PBEsol+U predicts that HgLi2SiSe4 (#121) has a mean electron mass of 0.16 m_e.

PBEsol gives Sc2CdS4 (#111) a static permittivity of 9.4.

PBEsol predicts that Pd3NiIr4Si4 (#121) has a volume of 13.6 Å³/atom.

rMS-RPBEl gives Zn2NbSi (#123) a volume of 14.6 Å³/atom.

GFN1-xTB (tight binding) predicts that Ag4Cl3Br (#121) (-1.5% uniaxial strain along [001]) has an energy relative to the unstrained cell of 0.194 meV/atom and a uniaxial stress, positive in tension of -0.138 GPa.

HSE06 predicts that Ga3BP4 (R3m) (at 5 GPa) has a computed band gap of 1.55 eV.

r2SCAN gives In2Al2GaP4As (Imm2) a computed smallest direct gap of 1.670 eV.

evGW0@r2SCAN gives BaMgSe2 (Cmcm) a computed band gap of 3.28 eV.

HSE03 gives AlIrTa (#107) a volume of 15.2 Å³/atom.

rev-vdW-DF2 gives WMoO6 (#85) a volume of 13.5 Å³/atom.

HSE06+D3(BJ) predicts that 1T-NbSe2 (at 2 GPa) has a volume of 19.3 Å³/atom. Experiment gives NbSe2 (P-6m2) at ambient pressure a volume of 21.56 Å³/atom (diffraction).

r2SCAN+D3(BJ) predicts that MgGeAsP (I212121) (remark: doubtful) has a mean electron mass of 0.39 m_e.

r2SCAN predicts that HfNaKF6 (#149) (remark: doubtful: two programs disagree under PBEsol) has a lattice constant c of 5.393 Å.

PET-OMAD-S (machine-learned potential) predicts that CuLaS2 (#156) (at 1 GPa) has a volume of 21.3 Å³/atom. Experimentally, CuLaS2 (P21/c) at ambient pressure has a volume of 20.86 Å³/atom (diffraction).

r2SCAN predicts that In4Ag3CdSr4 (#6) has a mean distance from Ag to its 10 nearest neighbours of 3.292 Å and a mean distance from Cd to its 10 nearest neighbours of 3.330 Å.

r2SCAN predicts that T′-CuLa2O4 (#139) (-2% biaxial strain in the (001) plane) has a phonon-limited resistivity at 300 K of 19.4 μΩ cm.